Computed values

Sr2Cu3O5 (Cmmm); r2SCAN; maximum atomic magnetic moment μ_max: 0.50 μ_B; net magnetization: 0.00 T
MnNiSi2 (P21); r2SCAN; maximum atomic magnetic moment μ_max: 1.69 μ_B; net magnetization: 0.00 T; abs((N_↑ − N_↓)/(N_↑ + N_↓)) at E_F: 0.00 %; ferromagnetic stabilization energy relative to the lowest competing magnetic order: -29 meV per magnetic atom
Ti2Cu3 (I4/mmm); r2SCAN (remark: the magnetic order is undecided); maximum atomic magnetic moment μ_max: 0.48 μ_B; net magnetization: 0.00 T; abs((N_↑ − N_↓)/(N_↑ + N_↓)) at E_F: 0.00 %; ferromagnetic stabilization energy relative to the lowest competing magnetic order: -3 meV per magnetic atom
Ba3Fe2O6 (I4/mmm); r2SCAN+U; maximum atomic magnetic moment μ_max: 3.72 μ_B; net magnetization: 0.00 T; ferromagnetic stabilization energy relative to the lowest competing magnetic order: -168 meV per magnetic atom
1T-NbTe2; r2SCAN+rVV10 (remark: the magnetic order is undecided); maximum atomic magnetic moment μ_max: 0.21 μ_B; net magnetization: 0.00 T; abs((N_↑ − N_↓)/(N_↑ + N_↓)) at E_F: 0.00 %; ferromagnetic stabilization energy relative to the lowest competing magnetic order: -2 meV per magnetic atom
NiAs-type CrSe (P6_3/mmc); r2SCAN; maximum atomic magnetic moment μ_max: 3.71 μ_B; net magnetization: 1.21 T; abs((N_↑ − N_↓)/(N_↑ + N_↓)) at E_F: 100 %; ferromagnetic stabilization energy relative to the lowest competing magnetic order: 28.4 meV per magnetic atom [measured: ordered moment = 2.9 μB (powder, for Cr, in the basal plane, neutron diffraction)]
Ba2MnB6O12 (R-3); r2SCAN+U (remark: the magnetic order is undecided); maximum atomic magnetic moment μ_max: 4.33 μ_B; net magnetization: 0.24 T; ferromagnetic stabilization energy relative to the lowest competing magnetic order: 0.0 meV per magnetic atom
VCo (Pm-3m); r2SCAN; maximum atomic magnetic moment μ_max: 1.56 μ_B; net magnetization: 0.95 T; abs((N_↑ − N_↓)/(N_↑ + N_↓)) at E_F: 63 %; ferromagnetic stabilization energy relative to the lowest competing magnetic order: 76 meV per magnetic atom
Fe2Co2Al (R-3m); r2SCAN; maximum atomic magnetic moment μ_max: 2.93 μ_B; net magnetization: 1.61 T; abs((N_↑ − N_↓)/(N_↑ + N_↓)) at E_F: 2 %; ferromagnetic stabilization energy relative to the lowest competing magnetic order: 114 meV per magnetic atom
Li2AgF6 (P42/mnm); HSE06; maximum atomic magnetic moment μ_max: 0.41 μ_B; net magnetization: 0.00 T; ferromagnetic stabilization energy relative to the lowest competing magnetic order: -7 meV per magnetic atom
Heusler Co2MnSi (Fm-3m); r2SCAN; maximum atomic magnetic moment μ_max: 3.08 μ_B; net magnetization: 1.339 T; abs((N_↑ − N_↓)/(N_↑ + N_↓)) at E_F: 100 %; ferromagnetic stabilization energy relative to the lowest competing magnetic order: 182 meV per magnetic atom [measured: ordered moment = 3.6 μB (L21, for Mn), saturation magnetisation = 1.256 T (L21)]
RbPrMn4P4 (P4/mmm); r2SCAN (remark: 4f moments left out); maximum atomic magnetic moment μ_max: 3.52 μ_B; net magnetization: 0.00 T; abs((N_↑ − N_↓)/(N_↑ + N_↓)) at E_F: 0.00 %; ferromagnetic stabilization energy relative to the lowest competing magnetic order: -296 meV per magnetic atom
Ni4As3SeS4 (R3); r2SCAN (remark: the magnetic order is undecided); maximum atomic magnetic moment μ_max: 0.77 μ_B; net magnetization: 0.06 T; abs((N_↑ − N_↓)/(N_↑ + N_↓)) at E_F: 32 %; ferromagnetic stabilization energy relative to the lowest competing magnetic order: -28 meV per magnetic atom
GdCuBr (P-3m1); r2SCAN+rVV10; maximum atomic magnetic moment μ_max: 7.14 μ_B; net magnetization: 0.00 T; abs((N_↑ − N_↓)/(N_↑ + N_↓)) at E_F: 0.00 %; ferromagnetic stabilization energy relative to the lowest competing magnetic order: -11 meV per magnetic atom
YMn2Ge2 (I4/mmm); r2SCAN; maximum atomic magnetic moment μ_max: 3.54 μ_B; net magnetization: 0.00 T; abs((N_↑ − N_↓)/(N_↑ + N_↓)) at E_F: 0.00 %; ferromagnetic stabilization energy relative to the lowest competing magnetic order: -52 meV per magnetic atom [measured: ordered moment = 2.95 μB (for Mn)]
CrMnB3 (Cmcm); PBEsol; maximum atomic magnetic moment μ_max: 1.40 μ_B; net magnetization: 0.40 T; abs((N_↑ − N_↓)/(N_↑ + N_↓)) at E_F: 38 %; ferromagnetic stabilization energy relative to the lowest competing magnetic order: 10 meV per magnetic atom
quadruple perovskite LaCu3Ru4O12; r2SCAN; maximum atomic magnetic moment μ_max: 0.83 μ_B; net magnetization: 0.22 T; abs((N_↑ − N_↓)/(N_↑ + N_↓)) at E_F: 100 %
Fe5Ni4 (I4/mmm); r2SCAN; maximum atomic magnetic moment μ_max: 3.00 μ_B; net magnetization: 1.95 T; abs((N_↑ − N_↓)/(N_↑ + N_↓)) at E_F: 33 %; ferromagnetic stabilization energy relative to the lowest competing magnetic order: 103 meV per magnetic atom
V4Mo2O13 (P1); r2SCAN+U (remark: the magnetic order is undecided); maximum atomic magnetic moment μ_max: 1.42 μ_B; net magnetization: 0.30 T; ferromagnetic stabilization energy relative to the lowest competing magnetic order: 1 meV per magnetic atom
ZnCoFe4O8 (R3m); r2SCAN+U; maximum atomic magnetic moment μ_max: 3.97 μ_B; net magnetization: 1.01 T; ferromagnetic stabilization energy relative to the lowest competing magnetic order: -124 meV per magnetic atom [measured: Co0.5Zn0.5Fe2O4 (alloy, Fd-3m): saturation moment per atom = 0.8286 μB (nanostructure, 4 K, VSM to 10 T)]
Y4FeGe8 (Pmm2); r2SCAN; maximum atomic magnetic moment μ_max: 2.13 μ_B; net magnetization: 0.00 T; abs((N_↑ − N_↓)/(N_↑ + N_↓)) at E_F: 0.00 %; ferromagnetic stabilization energy relative to the lowest competing magnetic order: -64 meV per magnetic atom
Fe2(SeO3)3 (P6_3/m); HSE06; maximum atomic magnetic moment μ_max: 3.99 μ_B; net magnetization: 0.00 T; ferromagnetic stabilization energy relative to the lowest competing magnetic order: -21 meV per magnetic atom
V2Cu3Sb4 (P6_3/mmc); r2SCAN; maximum atomic magnetic moment μ_max: 1.38 μ_B; net magnetization: 0.00 T; abs((N_↑ − N_↓)/(N_↑ + N_↓)) at E_F: 0.00 %; ferromagnetic stabilization energy relative to the lowest competing magnetic order: -56 meV per magnetic atom
CeCo4B4 (P4_2/nmc); r2SCAN; maximum atomic magnetic moment μ_max: 0.83 μ_B; net magnetization: 0.00 T; abs((N_↑ − N_↓)/(N_↑ + N_↓)) at E_F: 0.00 %; ferromagnetic stabilization energy relative to the lowest competing magnetic order: -12 meV per magnetic atom
Fe5Co4 (I4/mmm); r2SCAN; maximum atomic magnetic moment μ_max: 3.09 μ_B; net magnetization: 2.48 T; abs((N_↑ − N_↓)/(N_↑ + N_↓)) at E_F: 20 %; ferromagnetic stabilization energy relative to the lowest competing magnetic order: 101 meV per magnetic atom
CeNi2Sn2 (P4/nmm); r2SCAN; maximum atomic magnetic moment μ_max: 0.96 μ_B; net magnetization: 0.00 T; abs((N_↑ − N_↓)/(N_↑ + N_↓)) at E_F: 0.00 %; ferromagnetic stabilization energy relative to the lowest competing magnetic order: -9 meV per magnetic atom
Cr2C (Pbcn); r2SCAN; maximum atomic magnetic moment μ_max: 1.88 μ_B; net magnetization: 0.00 T; abs((N_↑ − N_↓)/(N_↑ + N_↓)) at E_F: 0.00 %; ferromagnetic stabilization energy relative to the lowest competing magnetic order: -103 meV per magnetic atom
K4CoMo3O12 (P-1); r2SCAN+U; maximum atomic magnetic moment μ_max: 2.54 μ_B; net magnetization: 0.00 T; ferromagnetic stabilization energy relative to the lowest competing magnetic order: -0.9 meV per magnetic atom
FeCoPt2 (P4/mmm); r2SCAN; maximum atomic magnetic moment μ_max: 3.28 μ_B; net magnetization: 1.28 T; abs((N_↑ − N_↓)/(N_↑ + N_↓)) at E_F: 56 %
CuCrSnSe4 (Imma); r2SCAN; maximum atomic magnetic moment μ_max: 2.91 μ_B; net magnetization: 0.00 T; ferromagnetic stabilization energy relative to the lowest competing magnetic order: -16 meV per magnetic atom
Mn2SiB2 (Cmmm); r2SCAN; maximum atomic magnetic moment μ_max: 2.34 μ_B; net magnetization: 0.00 T; abs((N_↑ − N_↓)/(N_↑ + N_↓)) at E_F: 0.00 %; ferromagnetic stabilization energy relative to the lowest competing magnetic order: -185 meV per magnetic atom
MnSn (P4/nmm); r2SCAN; maximum atomic magnetic moment μ_max: 3.75 μ_B; net magnetization: 1.05 T; abs((N_↑ − N_↓)/(N_↑ + N_↓)) at E_F: 23 %; ferromagnetic stabilization energy relative to the lowest competing magnetic order: 61 meV per magnetic atom